Simulation summary

LDA predicts that a two-dimensional crystal of α-GeSe [No. 62] (2-layer slab) has an E_vac − E_VBM of 4.8 eV. Measurements on GeSe (orthorhombic (GeS-type, Pnma)) find an ionisation energy of 5.47 eV (photoemission). GGA-PBE predicts that Pb3CdS4 (11-20) [No. 166] (film 8.2 angstroms in thickness) has an electron affinity (EA) of 3.2 eV. GGA-PBE predicts that CuAl3 [Pm-3m] has a near-Fermi-level density of states (DOS, window half-width ≈ 0.4 eV) of 0.349 states/eV per atom. GGA-PBEsol predicts that a chlorine-on-sulfur substitution (ClS) (site 3 of 4) in Zn3Al2S6 [No. 146] (1 out of 18) has a calculated largest energy gap near the Fermi level of 2.275 eV and a calculated E_LUMO − E_HOMO of 0.000 eV. HSE gives a neutral bismuth antisite on the selenium site (BiSe) (site 2 of 4) in a sheet of BiSb3Se4Te2 (20 atoms per supercell) (remark: doubtful) an E_vac − E_VBM of 5.1 eV. GGA-PBEsol predicts that a neutral nitrogen-site vacancy (VN) (site 1 of 2) in Ti5CN4 [No. 12] (30-atom supercell, elemental reference states) has a formation energy of 2.8 eV. r²SCAN gives Sn3SeTe2 [No. 164] (remark: doubtful: it includes the strain energy of another functional's geometry) a formation energy per atom of -0.3 eV atom⁻¹. PBE0@PBE gives a nitrogen-on-oxygen substitution (NO) (site 1 of 2) in InGaAl2O6 [No. 146] (16.7% N doping) a calculated E_LUMO − E_HOMO of 2.393 eV, a net spin magnetic moment per cell of 1 μ_B and a maximum spin magnetic moment on a single atom of 0.264 μ_B. rev-vdW-DF2 gives SrAl2Ga2 [No. 139] a near-Fermi-level density of states (DOS, window half-width ≈ 0.4 eV) of 0.309 states/eV per atom. MACE-MPA-0 (machine-learned potential) predicts that LiInO2 [R-3m] has a lowest q = 0 optical phonon frequency ν_opt (minus sign if imaginary) of 77.04 cm^-1. GGA-PBEsol predicts that α-quartz GeO2 [P3121] has an a of 4.986 Å and a cell length c of 5.691 Å. When GeO2 (P3121) is measured, a = 4.987, c = 5.652 Å (alpha-quartz type, 300 K, diffraction). GGA-PBEsol gives Ga2LuAlO6 [No. 146] a static dielectric constant κ of 15.